| crystal | space group | functional | remark | formation energy from the elements [eV per atom] | experiment |
|---|---|---|---|---|---|
| TiRu$_{2}$Si | Fm$\bar{3}$m | DFT (r2SCAN) | - | -0.97 | - |
| Sc$_{4}$Ni$_{4}$GaSi$_{3}$ | P2/m | DFT-PBEsol | - | -0.78 | - |
| Li$_{3}$AcBi$_{2}$ | P$\bar{3}$m1 | optPBE-vdW | doubtful: it includes the strain energy of another functional's geometry | -0.76 | - |
| BaSrMgS$_{2}$Br$_{2}$ | Cmcm | DFT (r2SCAN) | - | -2.24 | - |
| Zr3PtPd2Al3 | P-62m | r²SCAN+SOC | - | -0.91 | - |
| Ta$_{5}$Ga$_{3}$ | I4/mcm | DFT (r2SCAN) | - | -0.32 | formation enthalpy = -226.4 kJ/mol (powder, direct synthesis calorimetry at 1373 K) |
| Co$_{2}$Ni$_{3}$As$_{2}$ | Ibam | DFT-PBEsol | - | -0.23 | - |
| Rh$_{2}$InSn | I4/mmm | hybrid DFT (HSE06) | doubtful: it includes the strain energy of another functional's geometry | -0.60 | - |
| HfZrTiNi | I4/mmm | DFT (LDA) | doubtful: it includes the strain energy of another functional's geometry | -0.19 | - |
| In$_{4}$PAsSb$_{2}$ | Amm2 | r²SCAN+rVV10 | doubtful: it includes the strain energy of another functional's geometry | -0.24 | - |
| AlNbC$_{2}$ | R$\bar{3}$m | hybrid DFT (HSE06) | doubtful: it includes the strain energy of another functional's geometry | -0.12 | - |
| Ba$_{3}$SnO | Imma | MACE-MPA-0+D3(BJ) (machine-learned potential) | - | -1.53 | - |
| In3SbS6 | P21/m | hybrid DFT (HSE06) | doubtful: it includes the strain energy of another functional's geometry | -0.55 | - |
| Fr2RbSb | P63/mmc | DFT (r2SCAN) | - | -0.49 | - |
| Zr4Ta2Si3C2 | C2 | DFT (r2SCAN) | - | -0.44 | - |
| Ba2Sr8Mg | C2/m | hybrid DFT (HSE06) | doubtful: it includes the strain energy of another functional's geometry | 0.04 | - |
| Nb$_{4}$GeSe$_{8}$ | C2/m | hybrid DFT (HSE06) | doubtful: it includes the strain energy of another functional's geometry | -0.89 | - |
| W$_{2}$Cu$_{5}$Pt$_{7}$Ni$_{2}$ | I$\bar{4}$2m | MACE-MPA-0 (machine-learned potential) | - | -0.09 | - |
| PbFe$_{2}$HfO$_{6}$ | Amm2 | r²SCAN+rVV10 | not the ground state; doubtful: it relaxed to a cell whose proportions differ from the given one's by over 8% | -2.01 | - |
| Y$_{2}$NBr$_{3}$ | C2/m | TPSS | doubtful: it includes the strain energy of another functional's geometry | -1.98 | - |
| MgSnPb$_{3}$Se$_{5}$ | Cm | optB88-vdW | doubtful: it includes the strain energy of another functional's geometry | -0.76 | - |
| Sr$_{4}$Mg$_{5}$La | P4/mmm | r²SCAN+SOC | doubtful: it includes the strain energy of another functional's geometry | -0.06 | - |
| SrPbSe$_{2}$ | R$\bar{3}$m | MS0 | doubtful: it includes the strain energy of another functional's geometry | -1.35 | - |
| NbMoN$_{2}$ | P6$_{3}$/mmc | hybrid DFT (HSE06) | doubtful: it includes the strain energy of another functional's geometry | -0.86 | - |
| TiTe2 | P63mc | HSE06+D3(BJ) | doubtful: it includes the strain energy of another functional's geometry | -0.79 | TiTe2 (P-3m1): formation enthalpy = -50.9 kcal/mol |
| Zr3TiCo2Ni2Ge4 | Pm | hybrid DFT (HSE06) | - | -0.67 | - |
| LaNi$_{3}$PtGa$_{6}$ | Amm2 | hybrid DFT (HSE06) | - | -0.63 | - |
| La$_{2}$YScO$_{6}$ | R3 | hybrid DFT (HSE06) | - | -3.56 | - |
| ZnCdSnGeAs$_{4}$ | P1 | vdW-DF3-opt1 | doubtful: it includes the strain energy of another functional's geometry | -0.08 | - |
| La$_{3}$YSc$_{2}$O$_{6}$ | C2/m | MACE-MPA-0 (machine-learned potential) | - | -2.96 | - |
| Nb6AlGaC2 | Amm2 | WC | doubtful: it includes the strain energy of another functional's geometry | -0.52 | - |
| In$_{2}$Sb$_{2}$S$_{3}$Te$_{3}$ | R3m | rVV10 | - | -0.34 | - |